{"compound": "cerium copper germanide (CeCuGe)", "space_group": "P63/mmc", "method": "GAM", "remark": "doubtful: it relaxed to a cell whose proportions differ from the given one's by over 8%", "electronic DOS in a window of about ±0.2 eV centered on the Fermi energy [states/eV per atom]": 2.815, "spin polarisation in the vicinity of the Fermi level [%]": 81.31, "maximum local spin moment [Bohr magnetons]": 1.009, "experiment": "ordered moment 1.11 μB (for Ce, 1.5 K, neutron powder diffraction)"}
{"compound": "intermetallic NbWAlCu", "space_group": "Pmm2", "method": "r2SCAN+SOC", "electronic DOS in a window of about ±0.2 eV centered on the Fermi energy [states/eV per atom]": 0.621, "mean Fermi speed [10⁵ m/s]": 3.193}
{"compound": "intermetallic MgLaSn", "space_group": "P4/nmm", "method": "r2SCAN", "mean atomic volume [Å³/atom]": 28.5}
{"compound": "HfRu2P2", "space_group": "I4/mmm", "method": "HSE06", "wavenumber of the lowest-lying optical phonon at the Brillouin zone centre (negative if imaginary) [cm⁻¹]": 82.78}
{"compound": "magnesium silver indium selenide (Mg2AgInSe4)", "space_group": "I-42m", "system": "1 GPa", "method": "PBEsol", "mean atomic volume [Å³/atom]": 26.2}
{"compound": "HfTiN2S", "space_group": "I4mm", "system": "under biaxial strain of +1% in the (001) plane", "method": "PET-OMAD-S (machine-learned potential)", "mean atomic volume [Å³/atom]": 18.2}
{"compound": "ordered In0.75Ga0.25As0.75Sb0.25", "space_group": "Pm", "system": "+1.5% axial strain in the [001] direction", "method": "PET-OMat-S (machine-learned potential)", "wavenumber of the lowest-lying optical phonon at the Brillouin zone centre (negative if imaginary) [cm⁻¹]": 33.04}
{"compound": "A15 V3Ge", "space_group": "Pm-3n", "system": "+1.2% shear strain between [001] and [110]", "method": "HSEsol", "electronic DOS in a window of about ±0.2 eV centered on the Fermi energy [states/eV per atom]": 1.003, "strain energy [meV per atom]": -0.386, "stress in shear [GPa]": 0.200}